Simulation summary

According to r²SCAN+rVV10, rhombohedral Cs2Mg(TeO3)2 (No. 166) has a cell volume per atom of 19 A^3/atom.
At the r²SCAN+rVV10 level, tetragonal K2MgSnSe4 (No. 121) shows a cell volume per atom of 27 A^3/atom.
According to DFT (r2SCAN), rhombohedral KCrSe2 (No. 166) has a cell volume per atom of 24 A^3/atom.
According to DFT (r2SCAN), rhombohedral WO3 (No. 146) has a cell volume per atom of 14 A^3/atom. Measurements on WO3 (P21/c) find a volume of 13.24 Å³/atom (diffraction).
At the rev-vdW-DF2 level, monoclinic SnGeF4 (No. 4) shows a cell volume per atom of 17 A^3/atom.
According to r²SCAN+rVV10, NaCl-type CaTe has a cell volume per atom of 32 A^3/atom. In experiments on CaTe (Fm-3m), the volume is 31.93 Å³/atom (diffraction).
At the DFT (r2SCAN) level, orthorhombic Sc2Sn7 (No. 71) shows a cell volume per atom of 25 A^3/atom.
At the DFT (r2SCAN) level, triclinic AgPbMgF5 (No. 2) shows a cell volume per atom of 13 A^3/atom.